## KLiZnO2 (space group C2/m, #12)
r2SCAN meta-GGA results
theoretical density: 3.75 g/cm³
energy relative to competing phases: -29 meV atom⁻¹
E_coh: 3.63 eV atom⁻¹

## NaFeO2 (space group P41212)
r2SCAN meta-GGA results
average volume per atom: 13.8 Å3/atom
expt.: NaFeO2 (Pna21): volume = 13.60 Å³/atom (diffraction)

## CaOsSb (space group Pnma, #62)
r2SCAN meta-GGA results
theoretical density: 9.07 g/cm³
energy relative to competing phases: 444 meV atom⁻¹
E_coh: 4.54 eV atom⁻¹
density of states at the Fermi level: 0.71 per eV per atom

## Lu2Ag2Al (space group P4/mbm, #127)
r2SCAN meta-GGA results
net spin moment: 0.00 μB/atom

## Sc2Co2Pb (space group P4/mbm), no spin
r2SCAN meta-GGA results
shear modulus: 43 GPa
E: 112 GPa

## Ag2MnPdF6 (space group P2_1/c, #14)
r2SCAN+U results
theoretical density: 5.96 g/cm³
energy relative to competing phases: 32 meV atom⁻¹

## potassium aurate(III) (space group Pmmm, #47)
the RPA on formation and cohesion (on PBEsol's orbitals) results
RPA formation energy: -0.85 eV atom⁻¹
cohesive energy E_coh from ACFDT-RPA: 3.06 eV atom⁻¹

## RuTe2 (space group Pa-3)
r2SCAN+rVV10 results
formation enthalpy: -0.41 eV atom⁻¹
expt.: formation enthalpy = -0.618 eV/atom (pyrite type, 298 K)

## K3Mo2Br3Cl6 (space group P1)
r2SCAN+U+rVV10 results
theoretical density: 3.21 g/cm³
energy relative to competing phases: 38 meV atom⁻¹

## sodium tetrahydridogallate (space group Cmcm, #63)
r2SCAN meta-GGA results
mean ΔE for complete H2 loss: 0.31 eV per molecule
maximum mass loss as H2: 4.17 %

## AgMnF4 (space group P2_1/c, #14)
r2SCAN meta-GGA results
remark: the magnetic order is undecided
site magnetic moment (max.): 3.26 μB
μ_0M_s: 0.60 T
E(lowest non-FM order) − E(FM): 0.0 meV per magnetic atom

## KNaV2N4 (space group Pmma, #51)
r2SCAN+rVV10 results
net spin moment: 0.00 μB/atom

## NaMoF6 (space group C2/m)
r2SCAN+U results
average volume per atom: 16.6 Å3/atom
expt.: NaMoF6 (Fm-3m): volume = 17.19 Å³/atom (diffraction)

## BaHgSe2 (space group Amm2, #38)
an optimally tuned hybrid with spin-orbit coupling results
theoretical energy band gap: 2.21 eV
expt.: BaHgSe2 (Pmc21): band gap = 1.56 eV (optical diffuse reflectance spectroscopy)

## SrHgSn (space group P6_3mc, #186)
r2SCAN meta-GGA results
theoretical density: 7.69 g/cm³
E_coh: 2.48 eV atom⁻¹
density of states at the Fermi level: 0.08 per eV per atom

## orthorhombic potassium arsenate monobasic
r2SCAN meta-GGA results
theoretical energy band gap: 4.85 eV